Calculated properties

PBEsol predicts that ferroelectric LiTaO3 (space group R3c) (+1.5% (0001) biaxial strain) has an atomic volume of 10.7 Å^3/atom. In the lab, unstrained LiTaO3 (R3c) shows a volume of 10.57 Å³/atom (293 K, diffraction).
PET-OMAD-S+D3(BJ) (machine-learned potential) gives cubic Li2NaBi (space group Fm-3m) a formation energy per atom of -0.58 eV per atom.
PBE predicts that PbFCl (space group P63/mmc) (+1% uniaxial strain along [0001]) has a calculated direct band gap of 3.636 eV. When unstrained PbFCl (P4/nmm) is measured, the band gap is 5.2 eV (single crystal, reflection spectroscopy).
PBE+D3 gives rhombohedral Sb (+2.4% (0001) biaxial strain) an atomic volume of 32.2 Å^3/atom. Experiment gives unstrained Sb (R-3m) a volume of 30.20 Å³/atom (diffraction).
PET-MAD-S 1.6+D3(BJ) (machine-learned potential) predicts that AlBNAs (space group P-6m2) has a Voigt–Reuss–Hill shear modulus of 42.21 GPa, an E_VRH of 107.3 GPa, a C11 of 410.5 GPa, a C12 of 145.1 GPa, a C13 of 1.25 GPa and a C33 of 31.32 GPa.
PBEsol+U gives cubic TiSiO4 (space group F-43m) a calculated bandgap of 4.23 eV.
PBEsol+D3(BJ) predicts that tetragonal CaSi2 has an atomic volume of 19.2 Å^3/atom. Experiment gives CaSi2 (P-3m1) a volume of 22.25 Å³/atom (diffraction).
LDA gives a nanosheet of ZrSn3S8 (uniaxially strained in-plane by -1.5%, normal to a shortest lattice vector) (remark: doubtful: the differences between the cells may be largely numerical noise or rounding) a m_h* (harmonic average over directions) of 0.363 m₀.
MACE-MPA-0 (machine-learned potential) predicts that trigonal Ga2AlAs3 (space group P3m1) (uniaxial strain ε = -1% along [11-20]) (remark: without LO-TO splitting) has an ω_max(Γ) of 335 cm^-1.
PBEsol0 gives tetragonal Al5P2As2Sb (space group I-4m2) a calculated direct band gap of 2.309 eV.
PET-OMat-S (machine-learned potential) gives rhombohedral BaMo6S8 (space group R-3) (+0.8% (0001) biaxial strain) an atomic volume of 20.4 Å^3/atom. Experimentally, unstrained BaMo6S8 (R-3) has a volume of 19.54 Å³/atom (177 K, diffraction).
PBEsol predicts that Co3NiSiPb (space group P3m1) (-0.5% uniaxial strain along [0001]) has a cell length a of 3.936 Å, a unit-cell parameter c of 5.704 Å, a ρ_calc of 10.21 g/cm³, an average distance from each atom to its closest neighbor of 2.346 Å, a shortest Pb–neighbor distance in the first coordination shell of 2.610 Å and a first-shell Pb bond distance (max.) of 3.176 Å.
PBE predicts that orthorhombic Co2GeSi (space group Pmma) (at the lattice parameters of Pt2GeSi) has a D(E) averaged from about 0.2 eV below to about 0.2 eV above E_F of 1.268 states/eV per atom, a spin polarization near E_F of -79.50 % and a largest local spin magnetic moment μ_spin of 0.857 μ_B.
PBEsol gives cubic Rb2YCuCl6 (space group Fm-3m) a calculated bandgap of 2.59 eV.
LDA gives trigonal Cd4Pb2SeS5 (space group P3m1) (remark: doubtful) a conduction-band effective mass of 0.20 m₀.
PBE+D3(BJ) gives LiBS2 (space group P3m1) an atomic volume of 14.6 Å^3/atom.